DFT results

the gas-phase ion-pair formation e⁻ + AsF3 → AsF2⁺ + F⁻ + e⁻ | r2SCAN-D4//ωB97X-D3(BJ) (remark: not checked against measurements) | thermodynamic energy threshold E_thr at 0 K 10.83 eV
CrB-type AlHf | optB88-vdW//rev-vdW-DF2 | formation energy -0.40 eV/atom; vs experimental value: formation enthalpy = -79.79 kJ/mol, or -0.4135 eV/atom (direct synthesis calorimetry)
Al0.67Sc0.33N with 16.7% cation-site La doping in the layered-hexagonal (h-BN-type) phase, layers held planar, stress-free, one quasi-random Al24Sc16La8N48 cell | r2SCAN+rVV10 | volume/cation 25.51 Å^3 | c/a ratio 1.248
polar dissociation of an isolated SiHCl molecule to SiCl⁺ and H⁻ by electron impact | ωB97M-V//ωB97X-D3(BJ) (remark: not checked against measurements) | thermodynamic energy threshold E_thr at 0 K 9.50 eV
gas-phase ion-pair formation e⁻ + Mg(tBu)Cl → Mg(tBu)⁺ + Cl⁻ + e⁻ | B2GP-PLYP-D3(BJ)//ωB97X-D3(BJ) (remark: not checked against measurements) | thermodynamic energy threshold E_thr at 0 K 7.39 eV
reduced-density amorphous InGaZnO4 (ρ = 5.53 g cm⁻³), O atom (bonded to 2 In and 1 Zn; 3.18 Å from the defect) at interstitial H (charge +1; as a hydroxyl; nearest metals Zn at 2.3 Å, Ga at 2.5 Å, In at 2.6 Å, Zn at 2.8 Å and In at 2.9 Å) | LAK on r2SCAN geometries (remark: such values missed their lab check; a learned potential made the glass) | NQCC C_Q for ¹⁷O 4.13 MHz
a-InGaZnO (In:Ga:Zn = 4:1:1), 12 Ga atoms, defect-free, quenched sample 2 | LAK on r2SCAN geometries (remark: such values missed their lab check; a learned potential made the glass) | site-averaged absolute value of C_Q for ⁷¹Ga (all Ga sites) 16.2 MHz | mean absolute ⁷¹Ga C_Q of the 7 GaO4 sites 17.2 MHz | mean absolute ⁷¹Ga C_Q of the 5 GaO5 sites 14.8 MHz
gas-phase protolysis Ni(CH2CHCH2)Cp + HCl → NiCpCl + CH3CHCH2 | ωB97X-D3(BJ) | activation entropy ΔS‡ at 298 K and 1 bar for the singlet pathway from isolated reactants -139.8 J/(mol K) | zero-point vibrational energy contribution to the enthalpy of activation from separated reactants along the singlet path 2.9 kJ/mol
CH3C(CH)O* → CH3CCH* + O* on N/Ti-terminated TiN(100) | harmonic transition-state theory on rev-vdW-DF2 (remark: this method missed its lab check on barriers) | log10 of the rate constant of the forward reaction in s⁻¹ at 200 °C -2.0 | log10 of the rate constant of the forward reaction in s⁻¹ at 300 °C 0.8 | log10 of the rate constant of the forward reaction in s⁻¹ at 400 °C 2.9 | log10 of the reverse reaction rate per site in s⁻¹ at unit coverages and 300 °C 9.4
CCCC_ad → 2 C2_ad on Ru(10-15) | optB88-vdW//rev-vdW-DF2 (remark: not checked against measurements) | reaction energy with each species adsorbed separately -1.17 eV
anatase polymorph of TiO2 doped substitutionally with 1 Mg (for Ti) and interstitially with 2 H per 8 formula units, lowest arrangement found, stress-free | DFT-PBEsol (remark: the same calculation in r2SCAN+rVV10 missed its lab check; these methods wrongly put other TiO2 phases below rutile) | total energy referenced to the rutile polymorph -21.3 meV per formula unit
elementary step AlH3I* → AlH3* + I* on the Al-terminated (110) surface of γ-TiAl | RPBE//rev-vdW-DF2 (remark: a bond is so stretched that an adsorbate may be little more than its pieces) | Ea from the adsorbed reactant 0.60 eV
Bi-doped Ge (Fd-3m, 3.4×10²⁰ cm⁻³, 0.781 at.% substitutional Bi), periodic array of neutral dopants, at the undoped r2SCAN lattice, no spin-orbit coupling, conduction band edge taken at L | HSE06 on r2SCAN geometries (remark: not checked against measurements) | carrier group velocity at the Fermi surface divided by that of the pristine host band, corrected for the array's zone folding 0.98 | spectral weight of the unfolded band at the Fermi surface 81 % | Bi contribution to the band at the Fermi level 4.9 % | host band weight on the substitution site before doping (at the Fermi surface) 0.8 %
α-AlF3(01-12) + 1 AlF3, ligand transfer F* + Si(CH3)4 → CH3* + SiF(CH3)3, which hands CH3 to the added Al atom (originally bonded to 5 F), 1.92 nm² cell | rev-vdW-DF2//r2SCAN+rVV10 (remark: not checked against measurements) | adsorption energy E_ads prior to reaction, with negative values for exothermic adsorption -0.72 eV | ΔE_rxn (separated reactants → adsorbed products, before desorption) -0.96 eV | reaction energy from the separated reactants to the separated products, in the surface's lowest form found 0.14 eV
pseudomorphic Re on Rh(111) | rev-vdW-DF2 (remark: the same calculation in r2SCAN+rVV10 missed its lab check on wetting) | formation energy per atom of monolayer 1 relative to the unstrained bulk metal (negative = wetting) 0.22 eV | formation energy per atom of monolayer 2 relative to the unstrained bulk metal -0.09 eV | formation energy per atom of monolayer 3 relative to the unstrained bulk metal -0.01 eV | areal energy cost of depositing the first monolayer from the bulk metal (negative if favorable) 0.55 J/m² | binding energy per atom of the first monolayer relative to free atoms (positive = bound) 7.87 eV | first-monolayer subsurface energy relative to the surface overlayer, per atom (negative if burial is favoured) -0.70 eV
Si2N2O in Cmc2_1, Zn incorporated on the Si sublattice, charge +1, spin 3/2, about C1 symmetry, nucleus: O with 2 Si at 1.61 to 1.64 Å, 3.57 Å from the atom with the most spin | DFT-HSE06 (remark: not fully relaxed) | ¹⁷O A_iso -4.85 MHz | ¹⁷O anisotropic hfi parameter (A∥ − a)/2 -1.53 MHz | electric quadrupole interaction constant eQV_zz/h of O-17 -5.08 MHz | η 0.27 | integrated spin magnetization in the atom's Voronoi volume 0.026 electrons | PAW-sphere s spin population of the atom 0.002 electrons